Calculated properties

GeSeS in P2$_1$/c, no. 14 was studied in AMSET without the carriers' screening of phonons (r2SCAN's bands fitted to HSE06's, with spin-orbit coupling), where its hole mobility at p = 10¹⁹ cm⁻³ and 900 K (AMSET) equals 2 cm²/Vs.

Within DFT-r2SCAN, ZnCd$_2$Te$_2$Se in Cmc2$_1$, no. 36 is found to have a formation energy per atom of -0.63 eV per atom.

Within DFT-r2SCAN, Mg2ZnAs2 in P3m1 is found to have a theoretical density of 4.38 g/cm³, an E$_{hull}$ (compound itself excluded from the hull) of 9 meV atom⁻¹ and a cohesive energy E$_c$ of 2.73 eV per atom.

Within Boltzmann equation in r2SCAN, with Ca's mass set to 4, Al$_3$CaLiN$_4$ in I4$_1$/a, no. 88 (temperature: 300, mass of: Ca, mass: 4.0) is found to have a wave-like tunneling fraction of the lattice thermal conductivity at 300 K from the Boltzmann transport equation in r2SCAN with the mass of one element altered of 17.73 %, a r2SCAN BTE 4ph share of heat-carrying phonon scattering at T = 300 K with mass substitution on one element of 14.2 %, a phonon MFP at 50% κ$_L$ accumulation at 300 K from the r2SCAN BTE with the atomic mass of one element modified of 64.5 nm, a BTE-calculated LTC along the a axis at 300 K using r2SCAN with one element assigned a different mass of 7.14 W/m-K, a phonon thermal conductivity along the b axis at T = 300 K from r²SCAN Boltzmann transport calculations with the mass of one atomic species modified of 7.14 W/m-K and a lattice thermal conductivity along the c axis at 300 K (BTE, r2SCAN, one element's mass modified) of 9.16 W/m-K.

Within HSEsol, TiAg$_2$O$_3$ in C2/c, no. 15 is found to have a formation energy per atom of -1.65 eV per atom.

Hg2Ge2AsP3 in C2 was studied in r2SCANh, where its atomic volume equals 22.9 A^3/atom.

ordered CdSn$_{0.5}$Ge$_{0.5}$P$_2$ in I$\bar{4}$, no. 82 was studied in derived from AMSET without the carriers' screening of phonons (r2SCAN's bands fitted to HSE06's, with spin-orbit coupling), and from the phonons' Boltzmann equation (r2SCAN+rVV10), where its figure of merit zT at 300 K and optimal hole doping, with κ$_l$ from first principles equals 0.036.

Within DFT-r2SCAN, LiSnP in P63mc is found to have a formation energy per atom of -0.32 eV per atom.

Ca2MnTiO5 in Ima2 was studied in r2SCAN+U, with HSE06's ε∞, where its maximum zone-center phonon frequency with LO-TO splitting equals 807 cm-1 and its maximum principal refractive index n$_{max}$ equals 2.08.

Within DFT-PBEsol, KGe$_3$As$_3$ in Pnma, no. 62 (temperature: 300) is found to have a κ$_L$ in the highest-conductivity direction (BTE, PBEsol, 300 K) of 3.72 W/m-K, a PBEsol-BTE mean phonon thermal conductivity at 300 K neglecting phonon-isotope scattering of 1.73 W/m-K, a 4ph share of the total scattering rate of heat-carrying phonons in a PBEsol phonon BTE calculation at 300 K of 12.4 %, a thermal-conductivity-weighted median phonon mean free path Λ$_{50}$ at 300 K (Boltzmann transport, PBEsol) of 16.5 nm, a lattice thermal conductivity along the a axis at 300 K from the Boltzmann transport equation with the PBEsol functional of 1.00 W/m-K and a BTE-calculated LTC parallel to the b axis at 300 K using the PBEsol functional of 3.72 W/m-K.

a (001)-oriented In$_2$CuAsS$_2$ surface in I$\bar{4}$m2, no. 119 was studied in DFT-r2SCAN, where its surface formation energy equals 0.27 J/m2.

D03 Co$_3$Fe was studied in DFT-r2SCAN, where its formation energy per atom equals -0.08 eV per atom.

MgAg$_2$SiO$_4$ in I$\bar{4}$, no. 82 was studied in DFT-HSE06, where its highest Γ-point phonon frequency without LO–TO splitting (HSE06) equals 892 cm-1, its IR intensity of the strongest mode (HSE06) equals 1642 km/mol per formula unit, its volume-normalised total infrared band strength at the HSE06 level equals 42.14 km/mol per Å³, its strongest IR line intensity normalized to the sum of all IR intensities, calculated with HSE06 equals 37 % and its strongest IR-active phonon frequency from the HSE06 hybrid functional equals 892 cm-1.

CsBaBr3 in R3c was studied in full matrix elements in PBEsol, on HSE06's bands, where its electron mobility μ$_e$ (full matrix elements) equals 22 cm²/Vs and its hole mobility μ$_h$ (full matrix elements) equals 0.0 cm²/Vs.

Hf$_2$CN$_4$ in P$\bar{3}$m1, no. 164 was studied in DFT-HSE06, where its computed E$_g$ (direct) equals 3.90 eV.

MgP$_4$ in P2$_1$/c, no. 14 was studied in DFT-r2SCAN, where its atomic volume equals 19.7 A^3/atom. Experimentally, it has a volume of 19.46 Å³/atom (diffraction).